crystal & space group & case & functional & remark & result & experiment \\
\hline
NiCuSb2 & #164 & -2% biaxial strain in the (11-20) plane & DFT (PBEsol) & - & near-Fermi-level density of states (DOS, window half-width ≈ 0.2 eV) 0.377 states/eV per atom; mean carrier speed at the Fermi energy 7.358 10⁵ m/s; energy relative to the unstrained structure 8.008 meV atom⁻¹; average in-plane stress (tensile positive) -3.698 GPa & - \\
In3Ga3Sb2P4 & #8 & +1.6% biaxial strain in the (001) plane, other dimensions held & CHGNet 0.3.0+D3(BJ) (machine-learned potential) & without LO-TO splitting & top zone-centre optical mode 247 cm-1 & - \\
titanium(IV) selenide (TiSe2) & #62 & - & DFT (r2SCAN) & doubtful: it relaxed to a cell whose proportions differ from the given one's by over 8% & theoretical smallest valence-to-conduction band gap at the same k-point 0.159 eV & TiSe2 (P-3c1): band gap = 0.11 eV (film, 2 layers, 10 K, ARPES) \\
Mg2InGa & P4/mmm & - & r2SCAN+rVV10 & - & V/N 20.4 A^3/atom & - \\
BaCa2Br6 & #162 & - & HSE06+BSE & - & refractive index at 589 nm including excitonic effects 1.918 & - \\
BaMgPd2Al2 & #164 & - & hybrid DFT (HSE06) & - & lowest optical phonon frequency at Γ (imaginary shown as negative) 66.46 cm-1 & - \\
t-zirconium oxide & - & - & DFT (PBEsol) & - & mean high-frequency relative permittivity 5.588; direction-averaged n(0) 2.364; birefringence Δn (ne − no) -0.130 & electronic permittivity = 4.9 (tetragonal, orientation average); ZrO2 (baddeleyite, P21/c): size of the birefringence = 0.07 (greatest minus least index); ZrO2 (tetragonal, P42/nmc): refractive index = 2.05 (film, visible region, approximate) \\
SiTe & Cmc21 & -1% biaxial strain in the (010) plane & evGW@r2SCAN & - & theoretical smallest valence-to-conduction band gap at the same k-point 1.281 eV & - \\
BaSrZnCd3Al2Si2 & #1 & - & PET-OMAD-S (machine-learned potential) & - & transverse wave speed cT in a polycrystalline solid 2.642 km/s; Debye temperature (elastic) 309.2 K & - \\
MnCuP4 & #10 & - & SevenNet-l3i5 (machine-learned potential) & - & ΔHf -0.29 eV/atom & - \\
BaSrAuGa & #160 & - & hybrid DFT (HSE06) & - & lowest optical phonon frequency at Γ (imaginary shown as negative) 59.61 cm-1 & - \\
Ca3Hg2Ga & #123 & on the lattice of Ca3Ag2Ga & hybrid DFT (HSE06) & - & near-Fermi-level density of states (DOS, window half-width ≈ 0.2 eV) 0.466 states/eV per atom & - \\
KNaTa2O6 & Fm-3m & - & mBJ & - & theoretical smallest valence-to-conduction band gap at the same k-point 3.647 eV & - \\
chalcopyrite LISe & - & - & DFT (PBEsol) & - & lowest optical phonon frequency at Γ (imaginary shown as negative) 57.69 cm-1; Tr(κL)/3 at room temperature 5.324 W m⁻¹ K⁻¹; κph(300 K) perpendicular to the c axis 4.806 W m⁻¹ K⁻¹; c-axis component of the lattice thermal conductivity tensor at room temperature 6.361 W m⁻¹ K⁻¹; directionally averaged lattice thermal conductivity at room temperature without isotope scattering 5.424 W m⁻¹ K⁻¹ & LiInSe2 (Pna21): thermal conductivity = 4.9 W/(m K) (295 K) \\
CuGa2AsSeS & #20 & - & PET-MAD-S 1.6 (machine-learned potential) & - & bulk modulus B0 67 GPa & - \\
Ba2TiSnO6 & #225 & - & mBJ & - & theoretical VBM–CBM gap 3.36 eV & - \\
SnCdSeTe & #31 & - & DFT (LDA) & - & V/N 26.1 A^3/atom & - \\
Ca8AgAu3 & #89 & - & DFT (PBEsol) & - & Hill shear modulus 15.54 GPa; Young's modulus (Voigt–Reuss–Hill average) 40.92 GPa; elastic modulus C11 61.80 GPa; elastic modulus C12 26.27 GPa; elastic modulus C13 27.46 GPa; elastic modulus C33 49.94 GPa & - \\
BaSrAgAuO4 & #2 & - & AM05 & - & ΔE_mix vs. C2/m Sr2AgAuO4 and C2/m Ba2AgAuO4 2.534 meV atom⁻¹ & - \\
BaSeS & #63 & - & DFT (LDA) & without LO-TO splitting & top zone-centre optical mode 355 cm-1 & - \\
In4As3Sb & P-4m2 & - & DFT (PBEsol) & without LO-TO splitting & top zone-centre optical mode 212 cm-1 & - \\
Mg3YAu4 & P4/mmm & - & PET-OMAD-S (machine-learned potential) & without LO-TO splitting & top zone-centre optical mode 257 cm-1 & - \\
tetragonal thallium indium telluride & - & at 4.5 GPa & hybrid DFT (HSE06) & - & V/N 29.3 A^3/atom & TlInTe2 (I4/mcm) at ambient pressure: volume = 32.38 Å³/atom (diffraction) \\
germanium disulphide (GeS2) & #152 & +1.5% biaxial strain in the (0001) plane, other dimensions held & optB88-vdW & - & lowest optical phonon frequency at Γ (imaginary shown as negative) 49.14 cm-1 & - \\